{"compound": "orthorhombic BaBiO4B", "space_group": "Pnma", "method": "r2SCAN meta-GGA", "mh* along c [mₑ]": 5.0, "hole effective mass along b [mₑ]": 6.3, "a-axis hole effective mass [mₑ]": 7.9}
{"compound": "C6H14ClNO5", "space_group": "P21", "method": "r2SCAN+rVV10", "C 2p orbital occupancy per atom": 2.6, "VBM-referenced center of mass of the occupied C 2p partial DOS [eV]": -5.32, "H 1s orbital occupancy per atom": 0.6, "VBM-referenced center of mass of the occupied H 1s partial DOS [eV]": -5.66, "O 2p orbital occupancy per atom": 4.7, "VBM-referenced center of mass of the occupied O 2p partial DOS [eV]": -3.52}
{"compound": "monoclinic AuFeY4", "space_group": "C2/c", "method": "r2SCAN meta-GGA", "density of electronic states at εF [per eV per atom]": 0.74}
{"compound": "ReP4", "space_group": "Pbca", "method": "r2SCAN meta-GGA", "NN P–P separation [angstrom]": 2.18, "shortest Re–P distance [angstrom]": 2.35}
{"compound": "monoclinic RbPuO5As", "space_group": "C2/c", "method": "r2SCAN meta-GGA", "valence band effective density of states Nv at 300 K [per cm³]": 7.9e+20, "E(VB) − E(VB−1) in the spin channel of the valence-band maximum [eV]": 0.20, "absolute VBM↑–VBM↓ separation [eV]": 1.66}
{"compound": "hexagonal GaPdSc", "space_group": "P63/mmc", "method": "r2SCAN meta-GGA", "absorption cross section per particle volume (C_abs/V) for a small sphere immersed in water, 400 to 700 nm [μm²/μm³]": 18, "absorption cross section per particle volume (C_abs/V) for a small sphere immersed in water, 700 to 1350 nm [μm²/μm³]": 7.8}
{"compound": "HoB4", "space_group": "P4/mbm", "method": "r2SCAN meta-GGA", "NN B–B separation [angstrom]": 1.62, "shortest Ho–B distance [angstrom]": 2.71}
{"compound": "monoclinic CoNaCsCl4", "space_group": "P21/m", "method": "r2SCAN+U+rVV10 shifted to the HSE06 gap", "direct absorption onset at α = 1 μm⁻¹ [eV]": 4.74, "calculated offset of the absorption onset above the band gap [eV]": 0.03, "direct absorption onset at α = 10 μm⁻¹ [eV]": 5.68, "coefficient of direct absorption for 589 nm light [per μm]": 0.00, "limiting efficiency of a 0.5-micrometre-thick solar cell based on the direct absorption spectrum [%]": 0.0}
{"compound": "orthorhombic GaAu4Cu3", "space_group": "Cmmm", "method": "r2SCAN meta-GGA", "imaginary dielectric function ε2 (interband only) at 0.5 eV": 87, "imaginary dielectric function ε2 (interband only) at 0.75 eV": 45, "imaginary dielectric function ε2 (interband only) at 1 eV": 50, "imaginary dielectric function ε2 (interband only) at 1.25 eV": 34, "imaginary dielectric function ε2 (interband only) at 1.5 eV": 20, "imaginary dielectric function ε2 (interband only) at 2 eV": 13}
{"compound": "cubic TlFr2SbBr6", "space_group": "Fm-3m", "method": "r2SCAN shifted to the HSE06 gap + spin-orbit coupling", "zero-frequency electronic refractive index": 2.39, "clamped-ion dielectric permittivity ε(∞)": 5.70, "n(589 nm)": 2.68, "direct absorption onset at α = 1 μm⁻¹ [eV]": 0.85, "calculated offset of the absorption onset above the band gap [eV]": 0.14, "direct absorption onset at α = 10 μm⁻¹ [eV]": 2.09}
{"compound": "Mo3Ni", "space_group": "Cmmm", "method": "r2SCAN meta-GGA", "average QTAIM atomic volume of Mo [Å3]": 15.0, "average QTAIM atomic volume of Ni [Å3]": 12.5}
{"compound": "Ba3BiRuIrO9", "space_group": "Cc", "method": "r2SCAN shifted to the HSE06 gap", "zero-frequency electronic refractive index": 2.68, "clamped-ion dielectric permittivity ε(∞)": 7.16, "n(589 nm)": 2.05, "static electronic birefringence": 0.502, "Δn(589 nm)": 0.272, "direct absorption onset at α = 1 μm⁻¹ [eV]": 1.51}
{"compound": "hexagonal Al5Y", "space_group": "P6322", "method": "r2SCAN meta-GGA", "reflectivity (450 nm) [%]": 73, "reflectivity (550 nm) [%]": 74, "reflectivity (633 nm) [%]": 74, "reflectivity (650 nm) [%]": 75}
{"compound": "Sr3Ni4Sn4", "space_group": "I-43m", "method": "r2SCAN meta-GGA", "11 component of the elastic stiffness tensor in Voigt notation [GPa]": 110, "12 component of the elastic stiffness tensor in Voigt notation [GPa]": 50.8, "44 component of the elastic stiffness tensor in Voigt notation [GPa]": 40.8}
{"compound": "hexagonal EuSHBr", "space_group": "P63mc", "method": "r2SCAN+rVV10", "EFG tensor eigenvalue Vzz for Eu [×10²¹ V/m²]": 10.0, "Eu-site field-gradient asymmetry parameter": 0.00, "Eu quadrupolar coupling constant CQ (absolute value) [MHz]": 219, "frequency of the uppermost Eu NQR line [MHz]": 65.6, "EFG tensor eigenvalue Vzz for H [×10²¹ V/m²]": 2.25, "H-site field-gradient asymmetry parameter": 0.00}
{"compound": "monoclinic AlLaSrS4", "space_group": "P21/m", "method": "HSE06 hybrid DFT", "calculated bandgap energy [eV]": 2.63}
{"compound": "Sr3Sn2As4", "space_group": "P21/c", "method": "r2SCAN+rVV10", "mean Bader effective charge QB of Sr [e]": 1.45, "mean Bader effective charge QB of Sn [e]": 0.54, "mean Bader effective charge QB of As [e]": -1.36}
{"compound": "tetragonal Ag2BaSi2", "space_group": "P4/nmm", "method": "r2SCAN meta-GGA", "plasma frequency ωp [eV]": 4.93, "Fermi-surface rms average of vF [×10⁵ m/s]": 6.87, "electrical resistivity times electron MFP [×10⁻¹⁶ Ω m²]": 14.4, "plasma frequency along the direction where it is lowest [eV]": 3.58, "Drude plasma energy (maximum over directions) [eV]": 5.48, "resistivity × MFP along the best axis [×10⁻¹⁶ Ω m²]": 11.7}
{"compound": "tetragonal FeMn2Ta3", "space_group": "P4/mmm", "method": "r2SCAN + spin-orbit coupling", "orbital contribution to the Mn magnetic moment with spins oriented along the c axis [μ_B]": -0.007, "orbital contribution to the Fe magnetic moment with spins oriented along the c axis [μ_B]": 0.047, "orbital moment per Mn atom (M ∥ a) [μ_B]": -0.005, "orbital moment per Fe atom (M ∥ a) [μ_B]": 0.033}
{"compound": "orthorhombic UZnCsTe3", "space_group": "Cmcm", "method": "r2SCAN+rVV10", "size of the spin moment per uranium atom with spin-orbit interaction included [μ_B]": 2.68, "total ms (with SOC) [μB per formula unit]": 2.89}
{"compound": "tetragonal Ga2RaTe4", "space_group": "I422", "method": "r2SCAN+rVV10", "formation energy relative to the convex hull [meV atom⁻¹]": 6, "atomization energy per atom [eV atom⁻¹]": 3.44, "calculated density [g/cm³]": 5.73, "spin-orbit-corrected formation energy per atom [eV atom⁻¹]": -0.892}
{"compound": "KFeNbSe3", "space_group": "P21/m", "method": "r2SCAN shifted to the HSE06 gap", "refractive index nb at 589 nm": 2.64, "refractive index at 589 nm for light polarized at 12° to a": 2.89, "n at 589 nm along the indicatrix axis 13° from the crystallographic c axis": 3.00}
{"compound": "monoclinic UPa2K2Se6", "space_group": "C2/m", "method": "r2SCAN+rVV10", "Pa magnetic moment [μ_B]": 1.23, "U magnetic moment [μ_B]": 2.62}
{"compound": "orthorhombic Au2RbPS4", "space_group": "I222", "method": "r2SCAN + spin-orbit coupling", "spin splitting of the valence band [meV]": 36, "valence-band spin-splitting coefficient α [eV Å]": 0.27, "magnitude of the conduction-band spin splitting [meV]": 76}
{"compound": "stannite-type copper manganese tin sulfide", "expt.": "Néel temperature = 8.8 K (for Mn, of the Mn moments, by neutron diffraction and magnetic susceptibility, on a single crystal), Curie-Weiss temperature = -25 K (for Mn, from the magnetic susceptibility, on a single crystal)", "method": "r2SCAN meta-GGA", "antiferromagnetic ordering temperature [K]": 15, "magnetic transition temperature from mean-field theory (MFT) [K]": 32, "paramagnetic Curie–Weiss temperature [K]": -55}
{"compound": "tetragonal PtCoCaGe2", "space_group": "I-4m2", "method": "r2SCAN meta-GGA", "Ge 4p orbital occupancy per atom": 3.2, "normalized first moment of the occupied Ge 4p projected density of states about EF [eV]": -3.63}
{"compound": "orthorhombic Ac2ClF5", "space_group": "Immm", "method": "r2SCAN meta-GGA", "F 2p orbital occupancy per atom": 5.5, "VBM-referenced center of mass of the occupied F 2p partial DOS [eV]": -2.12}
{"compound": "C16H16BLiO20", "space_group": "I-4", "method": "r2SCAN+rVV10", "average QTAIM atomic volume of Li [Å3]": 3.1, "average QTAIM atomic volume of H [Å3]": 6.0, "average QTAIM atomic volume of B [Å3]": 1.2, "average QTAIM atomic volume of C [Å3]": 6.0, "average QTAIM atomic volume of O [Å3]": 15.4}
{"compound": "orthorhombic Yb2KF7", "space_group": "Cmmm", "method": "r2SCAN meta-GGA", "shortest Yb–F distance [angstrom]": 2.14, "shortest K–F distance [angstrom]": 2.96}
{"compound": "orthorhombic In5Cu2Y", "space_group": "Immm", "method": "r2SCAN meta-GGA", "mean Bader effective charge QB of Y [e]": 1.65, "mean Bader effective charge QB of Cu [e]": -0.59, "mean Bader effective charge QB of In [e]": -0.10}
{"compound": "rhombohedral InZnF6", "space_group": "R-3", "method": "r2SCAN meta-GGA", "calculated band gap of the insulating spin channel [eV]": 5.59}
{"compound": "monoclinic C8H5BrO3", "space_group": "P21/c", "method": "r2SCAN+rVV10", "V/N [Å3/atom]": 10.6}